spinel In2ZnO4
functional: r2SCAN
bulk modulus B_0: 157 GPa

B1 YN
functional: HSE06
atomic volume: 14.6 Å³/atom
experiment: volume = 14.65 Å³/atom (diffraction)

MgRbCsGeTe4 (#23)
functional: r2SCAN+rVV10
ρ_calc: 4.74 g/cm^3
energy relative to the most stable decomposition products: 5 meV atom⁻¹
cohesive energy E_c: 3.06 eV/atom

Re2TaTi (#123), (211) facet
functional: r2SCAN
γ_surf: 3.53 J/m2

Ti3ZrB8 (#191)
functional: r2SCAN
ρ_calc: 4.97 g/cm^3
energy relative to the most stable decomposition products: 14 meV atom⁻¹
cohesive energy E_c: 6.86 eV/atom
density of states at the Fermi energy: 0.12 per eV per atom

In4Te2S (#166)
functional: r2SCAN+rVV10
rigidity modulus: 17 GPa
elastic modulus (E): 44 GPa

Nb2Ca2O7 (#4), gap: HSE06, wavelength: 193, period: 100, width: 30, height: 150
functional: an index that was given by hand
remark: with an index that was given by hand
ER of the wire-grid polarizer (WGP) at 193 nm: 50.6 dB
transmittance of the wire-grid polariser at a wavelength of 193 nm: 27 %
Re(ñ) of the film at 193 nm: 2.25
Im(ñ) of the film at 193 nm: 1.16

ScAuSi (F-43m)
functional: r2SCAN
bulk modulus B_0: 103 GPa